Calculated properties

| Compound | Symmetry | System | experiment | Method | Remark | Calculated energy gap [eV] |
|---|---|---|---|---|---|---|
| TiAsS4 | P2/m | isolated sheet, 2-layer-thick film | - | HSE06+D3(BJ) | - | 0.00 |
| yttrium scandium sulfide YScS3 | Cmcm | - | - | HSE | - | 1.31 |
| anti-B-sesquioxide-type Mg3N2 | - | - | Mg3N2 (Ia-3): band gap = 2.8 eV | HISS | - | 3.48 |
| MgNi4Ga3 intermetallic | R-3m | (10-10) face, slab thickness = 5.9 Å | - | HISS | - | 0.00 |
| Au4Ag2Li2Cd intermetallic | C2/m | - | - | HSE | - | 0.00 |
| alpha-PbCl2-type MnF2 | - | - | MnF2 (rutile, P42/mnm): band gap = 9.0 eV | HSE | not the ground state | 4.54 |
| ScAsS4 | P-1 | - | - | sX-LDA | - | 1.91 |
| Ge2Sb2SeTe4 (010) | Cm | slab thickness = 5.9 Å | Ge2Sb2SeTe4 (alloy, R-3m): band gap = 0.59 eV (film, FTIR reflectance and ellipsometry) | HSEsol | - | 1.21 |
| RhPt3In intermetallic | - | slab cut parallel to the (001) plane, ~8 Å thick ({110} of the parent tetragonal lattice) | - | HSE | - | 0.00 |
| CsRbCdPb | Ama2 | - | - | HSE12s | - | 0.44 |
| Sc3Ru2Al | P4/mmm | - | - | r²SCAN+rVV10 | - | 0.00 |
| TiIrZn2 intermetallic | F-43m | - | - | PBEsol+DMFT | - | 0.00 |
| MgCdZn2TeSe3 | Pm | - | - | r²SCAN0 | - | 2.26 |
| Ge3Si2C | Cm | - | - | GGA-PBEsol | - | 0.00 |
| BaAuNiSn2 intermetallic | P4/nmm | - | - | HISS+SOC | - | 0.00 |
| rubidium molybdenum selenide RbMo3Se3 | P6_3/m | - | - | PBEsol+DMFT | - | 0.00 |
| CdHg2Se2Te (100) | Cmc2_1 | slab thickness = 19.8 Å | - | GGA-PBEsol | - | 0.35 |
| SrPd2Al intermetallic | Pmmn | - | - | HSE03 | - | 0.00 |
| YMn2Si2 | I4/mmm | (100) surface, 3.8 Å film | - | HSE12 | - | 0.00 |
| TiPt5 | - | (100) film, about 10 Å thick, with Ir for the outermost Pt | - | HSE | - | 0.00 |
| BaIrRhGa5 intermetallic | C2/m | - | - | PBEsol+DMFT | - | 0.00 |
| CdGa4Sb4S (11-20) | R3m | slab thickness = 4.3 Å | - | HSE | - | 1.81 |
| hafnium tantalum tin selenide HfTaSnSe6 | Cm | isolated sheet, thickness 1 layer | - | r²SCAN+D3(BJ) | - | 0.00 |
| Li2TeI6 | R-3 | isolated sheet, thickness 1 layer | - | rVV10 | - | 1.93 |